First-principles data

[HSE] InGa3PSb2As [Pmm2], -2% uniaxial strain along [001]: theoretical band gap = 0.55 eV
[r2SCAN+SOC] B1 PbS, [110] axis strained uniaxially by +0.5%: volume = 26.4 Å³/atom [measured: unstrained PbS (Fm-3m): volume = 25.98 Å³/atom (200 K, diffraction)]